(010)-oriented ordered Ta0.5Nb0.5As0.5P0.5 surface (space group Imm2), 5.1 Å film
functional: PBEsol
mean density of states in a window of roughly ±0.2 eV centred on E_F: 0.990 states/eV per atom

TiMo, thin (010)-oriented layer, about 12 Å thick ({110} on the underlying cubic axes), with Al for the outermost Ti
functional: PBEsol
mean density of states in a window of roughly ±0.2 eV centred on E_F: 1.018 states/eV per atom

Mn3Fe3Co2 (space group P-4m2)
functional: PBEsol
remark: doubtful
a: 3.955 Å
c lattice constant: 5.612 Å

ordered Sn0.5GeSi1.5N4 (space group C2), indium on the silicon site (In_{Si}) (site 2 of 2), 1 in 6
functional: r²SCAN
remark: doubtful
energy of substitution: 4.6 eV

(11-20)-oriented CaCdGeP2 surface (space group P6_3mc), 5.9 Å film
functional: PBEsol
γ_surf: 0.7 J m⁻²

AlB2-type LuB2 (space group P6/mmm)
functional: PBEsol
mean density of states in a window of roughly ±0.2 eV centred on E_F: 0.288 states/eV per atom
average v_F: 6.920 10⁵ m/s

LaMn2Si2 (space group I4/mmm)
functional: PBE
a: 4.012 Å
c lattice constant: 10.65 Å
density: 5.909 g/cc
average nearest-neighbour interatomic distance: 2.539 Å
smallest interatomic separation: 2.387 Å
experimental value: a = 4.114, c = 10.611 Å (diffraction)

TaW2Si6 (space group C2/m), neutral Si vacancy (next to 5 Si and 5 W), 27-atom cell
functional: r²SCAN
mean radial displacement of the defect's first coordination shell (positive outward): -0.019 Å
maximum host-atom displacement Δr_max: 0.119 Å

(11-20)-oriented NbWMo surface (space group P3m1), 9.0 Å film
functional: PBEsol
calculated band gap: 0.0 eV

MgCdZn4O6 (space group Pmm2), manganese on the zinc site (Mn_{Zn}) (site 2 of 2), 1 in 8
functional: PBEsol
a: 3.283 Å
cell parameter along the b axis: 9.980 Å
c lattice constant: 4.597 Å
⟨d⟩ from the doped site to its 4 NNs: 2.004 Å
relative change in volume per atom: 0.584 %

ScAl3O6 (space group R3)
functional: r2SCAN+D3(BJ)-ATM
calculated largest eigenvalue gap in the neighborhood of the Fermi level: 5.773 eV
calculated gap between the highest occupied and lowest unoccupied levels: 5.773 eV

Hg2SeTe (space group R3m), Zn substituting for Hg (next to 1 Se and 3 Te), 1 in 14
functional: r²SCAN
energy of substitution: -0.9 eV

HfSnGeSi3N8 (space group Pm)
functional: mBJ
remark: doubtful
hole eff. mass (directional harmonic avg.): 1.998 m₀

rock-salt NaF (space group Fm-3m), (001) surface, 6.9 Å film
functional: revPBE+D3(BJ)
electron affinity χ: 1.1 eV

Sn2GeSeTe2 (space group P3m1), bismuth on the tin site (Bi_{Sn}) (3-fold site), 1 in 8
functional: r²SCAN
a: 4.312 Å
c lattice constant: 11.15 Å
⟨d⟩ from the doped site to its 3 NNs: 2.862 Å
relative change in volume per atom: 0.549 %

tetragonal iron monotelluride (space group P4/nmm), freestanding sheet, 1 layer
functional: PBE+D3(BJ)
cleavage energy: 0.6 J m⁻²

Ti2CoNiSi2 (space group Pmn2_1), hafnium on the titanium site (Hf_{Ti}) (site 2 of 2), 25% Hf
functional: PBEsol
mean density of states in a window of roughly ±0.4 eV centred on E_F: 0.691 states/eV per atom

In5GaSe6 (space group Cm), freestanding sheet, 1 layer
functional: HSE06@PBE
calculated band gap: 2.3 eV

ordered In2Sc0.5Al0.5YN4 (space group P3m1)
functional: PET-OMat-S (machine-learned potential)
bulk modulus B_0: 121 GPa

metallic rhodium (Rh), thin (111)-oriented layer, about 11 Å thick, with Ir for the outermost Rh
functional: PBEsol
mean density of states in a window of roughly ±0.2 eV centred on E_F: 1.319 states/eV per atom

ordered Hf0.25Zr0.75O2 (space group I-42m)
functional: PBE
average volume per atom: 11 A^3/atom

ordered Sn0.3Ge0.4Si0.3 (space group Cm), neutral silicon vacancy (V_{Si}) (next to 1 Ge and 3 Si), 30-atom cell, from the pure elements
functional: LDA
remark: doubtful: it includes the strain energy of another functional's geometry
E_f: 1.1 eV

ordered Sr0.5Ca0.5TiO3 (space group I-42m)
functional: PBE
a: 5.481 Å
c lattice constant: 7.891 Å
density: 4.475 g/cc
average nearest-neighbour interatomic distance: 2.083 Å
mean separation ⟨d⟩ between titanium and its 6 closest neighbors: 1.972 Å

titania(B), (100) face, 11.7 Å film
functional: PBEsol
IP: 7.5 eV
experimental value: TiO2 (anatase, I41/amd): ionisation energy 7.3 eV (valence band maximum relative to vacuum)

(0001)-oriented hexagonal niobium disilicide surface, 8.8 Å film
functional: PBEsol
γ_surf: 2.5 J m⁻²

LiCoF4 (space group P21/c), neutral Li vacancy, 36-atom cell
functional: r2SCAN+rVV10
remark: not the ground state
net spin magnetisation per cell: 15 μB
highest spin moment of any atom: 2.974 μB

(001)-oriented B20 cobalt monosilicide surface (space group P2_13), 6.6 Å film
functional: PET-OMAD-S+D3(BJ) (machine-learned potential)
γ_surf: 3.1 J m⁻²

Zr2N (space group P4_2/mnm), carbon on the nitrogen site (C_{N}), 1 in 8
functional: r²SCAN
a: 5.425 Å
c lattice constant: 3.318 Å
⟨d⟩ from the doped site to its 6 NNs: 2.297 Å
relative change in volume per atom: 0.761 %

ordered In0.5Ga0.25Al0.25P (space group R3m), neutral phosphorus vacancy (V_{P}) (next to 1 Ga and 3 In), 32-atom cell
functional: LDA
remark: doubtful
net spin magnetisation per cell: 0.000 μB
highest spin moment of any atom: 0.000 μB

CaMnSi (space group P4/nmm), (100) surface, 5.9 Å film
functional: PBE
vacuum work function: 3.2 eV

NaBeAs (space group P6_3/mmc)
functional: PBEsol
a: 3.815 Å
c lattice constant: 8.853 Å
experimental value: a = 3.82, c = 8.948 Å (Ni2In type, X-ray diffraction)

MoRe3S4Te4 (space group R3m), neutral antisite molybdenum on the tellurium sublattice (Mo_{Te}) (next to 3 Re), 48-atom cell, from the pure elements
functional: PBEsol
E_f: 3.3 eV